Within r2SCAN+rVV10, Tl5Cd6Sn2Te5F11 (space group P-4m2) (no spin) is found to have an enthalpy of formation of -1.59 eV atom⁻¹.
BaThN₂ (space group P6₃/mmc, No. 194) was studied in r²SCAN, where its enthalpy of formation equals -1.43 eV atom⁻¹.
Gd₃MgO (space group Pm3̄m, No. 221) was studied in r²SCAN, where its enthalpy of formation equals -1.24 eV atom⁻¹.
Zn3Mn2O5 (space group Cmc21) was studied in r²SCAN, where its enthalpy of formation equals -1.73 eV atom⁻¹.
Mn₃CoNi₂ (space group P4/mmm, No. 123) was studied in r²SCAN, where its enthalpy of formation equals -0.27 eV atom⁻¹.
Within r²SCAN, PdTi2Te4 (space group C2/m) is found to have an enthalpy of formation of -0.72 eV atom⁻¹.
Within r²SCAN, TaV₅C₄ (space group C2/m, No. 12) is found to have an enthalpy of formation of -0.53 eV atom⁻¹.
SrHfO₃ (space group Pnma, No. 62) was studied in r²SCAN, where its enthalpy of formation equals -3.65 eV atom⁻¹. Experimentally, it has a formation enthalpy of -426.26 kcal/mol, or -3.6969 eV/atom (298 K).
Within r2SCAN+rVV10, TlInCl₂ (space group P4/mmm, No. 123) is found to have an enthalpy of formation of -1.08 eV atom⁻¹.
TaVB3 (space group Cmcm) was studied in r²SCAN, where its enthalpy of formation equals -0.77 eV atom⁻¹.
Ti5Zn2GaN2 (space group P-6m2) was studied in r²SCAN, where its enthalpy of formation equals -0.98 eV atom⁻¹.
Pt₄InSn (space group Pmc2₁, No. 26) was studied in r²SCAN, where its enthalpy of formation equals -0.42 eV atom⁻¹.
CdIn₂GeN₄ (space group Pmn2₁, No. 31) was studied in r²SCAN, where its enthalpy of formation equals -0.11 eV atom⁻¹.
Within r²SCAN, HfTiReAl (space group F4̄3m, No. 216) is found to have an enthalpy of formation of -0.41 eV atom⁻¹.
Within r²SCAN, ErTaIr₆ (space group P4/mmm, No. 123) is found to have an enthalpy of formation of -0.67 eV atom⁻¹.
Ti₈Ga₄N (space group P4/mbm, No. 127) was studied in r²SCAN, where its enthalpy of formation equals -0.69 eV atom⁻¹.
Within r²SCAN, HfRe₃CoIr₃ (space group P6̄m2, No. 187) is found to have an enthalpy of formation of -0.06 eV atom⁻¹.
Th₂Hf₂Cu₂O (space group I4/mmm, No. 139) was studied in r²SCAN, where its enthalpy of formation equals -0.83 eV atom⁻¹.
YPa₂C₃ (space group I4/mmm, No. 139) was studied in r²SCAN, where its enthalpy of formation equals -0.54 eV atom⁻¹.
Within r²SCAN, KC₉ (space group P6̄2m, No. 189) is found to have an enthalpy of formation of -0.03 eV atom⁻¹.
Within r²SCAN, La₂Y₂O₅(O₂) (space group P3̄m1, No. 164) is found to have an enthalpy of formation of -3.34 eV atom⁻¹.
Sc₆In₂B (space group Fm3̄m, No. 225) was studied in r²SCAN, where its enthalpy of formation equals -0.49 eV atom⁻¹.
Within r²SCAN, MnP-type NiSi (space group Pnma, No. 62) is found to have an enthalpy of formation of -0.47 eV atom⁻¹. Measurements on it find a formation enthalpy of -89.6 kJ/mol (298 K).
Within r²SCAN, D023 ZrAl₃ is found to have an enthalpy of formation of -0.53 eV atom⁻¹. In experiments on ZrAl3 (I4/mmm), the formation enthalpy is -206 kJ/mol (at 298 K, by solution calorimetry).